First-principles data

Compound, Space group, System, Method, Remark, Result, lab value
RhCo3N, Pm-3m, "O substituting for N, 1 in 8", r2SCAN, -, density of electronic states g(E) within roughly 0.4 eV on either side of the Fermi level 0.885 states/eV per atom; spin polarisation of the electronic states near the Fermi level -81.13 %; net spin magnetic moment per cell 51.67 μB; largest on-site spin moment 1.846 μB, -
tetragonal Ti3Fe4Ga, "P4/mmm, #123", -, MACE-MPA-0 (machine-learned potential), without LO-TO splitting, top zone-centre optical mode 327 cm^-1, -
tetragonal VIr, -, "substitutional Zn on the Ir site, site fraction 1/16", HSE06, "doubtful: the cells may differ in a second way, such as a distortion that only some of them made, so their differences needn't come from the stated change", density of electronic states g(E) within roughly 0.4 eV on either side of the Fermi level 0.552 states/eV per atom, -
Mg4YCu, Cmmm, -, r2SCAN+rVV10, -, density of electronic states g(E) within roughly 0.4 eV on either side of the Fermi level 0.498 states/eV per atom, -
tetragonal STO, "I4/mcm, #140", "substitutional K on the Sr site, site fraction 1/8", r2SCAN+rVV10, "doubtful: the moment doesn't fit the electron count, so bands are partly filled on this k-mesh", net spin magnetic moment per cell 0.567 μB; largest on-site spin moment 0.036 μB, -
V3Al, Pm-3n, "Be substituting for Al, 1 in 8", r2SCAN+D3(BJ)-ATM, -, density of electronic states g(E) within roughly 0.4 eV on either side of the Fermi level 1.367 states/eV per atom, -
hexagonal Ti3Ni3GeSi2, "P-62m, #189", -, MACE-MPA-0 (machine-learned potential), -, E_form -0.7 eV/atom, -
tetragonal Ti2NbPd, "P4/mmm, #123", "(110)-oriented surface, 6.7-Å-thick slab", PBEsol, -, density of electronic states g(E) within roughly 0.2 eV on either side of the Fermi level 1.578 states/eV per atom, -
CrN2, P-6m2, -, TM, -, computed largest gap near EF 0.499 eV; computed ε(lowest unoccupied) − ε(highest occupied) 0.499 eV, -
triclinic Al13Ge2P10Sb5, "P1, #1", short dopant–dopant distance, r2SCAN, -, shortest Ge–Ge distance 3.864 Å, -
wurtzite-stannite Ag2HgGeS4, -, -, HSE12s, -, optical absorption threshold at 10 per micron 2.931 eV; optical reflectance for 589 nm light 22.77 %; refractive index at 589 nm 2.800; imaginary refractive index (589 nm) 0.248; refractive index at 193 nm 2.358; imaginary refractive index (193 nm) 1.394, -
tetragonal AlB2N2P, "I-4m2, #119", "substitutional Sn on the Al site, dopant: Sn, 11.1%", r2SCAN, -, unit-cell edge length a 3.008 Å; length of lattice vector c 12.67 Å; avg. dopant–NN distance (4 neighbors) 2.015 Å; volume change per atom 2.020 %, -
Au7CdInGa2, C2, -, SevenNet-0 (machine-learned potential), -, E_form -0.2 eV/atom, -
orthorhombic Ba2Cu3O5, "Immm, #71", "(010)-oriented surface, 3.9-Å-thick slab", PBEsol+DMFT, -, computed bandgap energy 0.0 eV, -
BaCrSeO6, C2, "neutral Cu interstitial, 27-atom cell", PBEsol+U, doubtful, net spin magnetic moment per cell 7 μB; largest on-site spin moment 2.792 μB, -
Zr4Co7Ge6, Im-3m, -, LDA, -, density of electronic states g(E) within roughly 0.4 eV on either side of the Fermi level 0.572 states/eV per atom, -
orthorhombic Eu2OI2, "Ibam, #72", "substitutional P on the O site, site fraction 1/6", SOGGA11, -, net spin magnetic moment per cell 83 μB; largest on-site spin moment 6.567 μB, -
orthorhombic LaCrSe3, "Pnma, #62", "(010)-oriented surface, 5.9-Å-thick slab", HSE06, -, computed bandgap energy 1.0 eV, -
Mg2Zn3Se2Te3, R3m, "(11-20) surface, 6.4 Å film", PBEsol, -, ionization potential 5.4 eV, -
orthorhombic ZrMoSi, "Pnma, #62", -, LDA, doubtful: it includes the strain energy of another functional's geometry, E_form -0.8 eV/atom, -
monoclinic Ga2Al6N4SbAs3, "Cm, #8", -, r2SCAN, -, density of electronic states g(E) within roughly 0.4 eV on either side of the Fermi level 0.201 states/eV per atom, -
zircon-type scandium vanadate, "I41/amd, #141", "(110)-oriented surface, 7.2-Å-thick slab", HISS, -, computed bandgap energy 4.7 eV, "bulk ScVO4 (I41/amd): optical gap 3.49 eV (77 K, lowest band of the luminescence excitation spectrum)"
RbBaHgBi, F-43m, "neutral Ba-on-Rb antisite, 32-atom cell, from the pure elements", r2SCAN, doubtful, formation enthalpy -0.7 eV, -
monoclinic Ga2SSeTe, "Cm, #8", "(010)-oriented surface, 9.7-Å-thick slab", HSE06, -, ionization potential 6.1 eV, -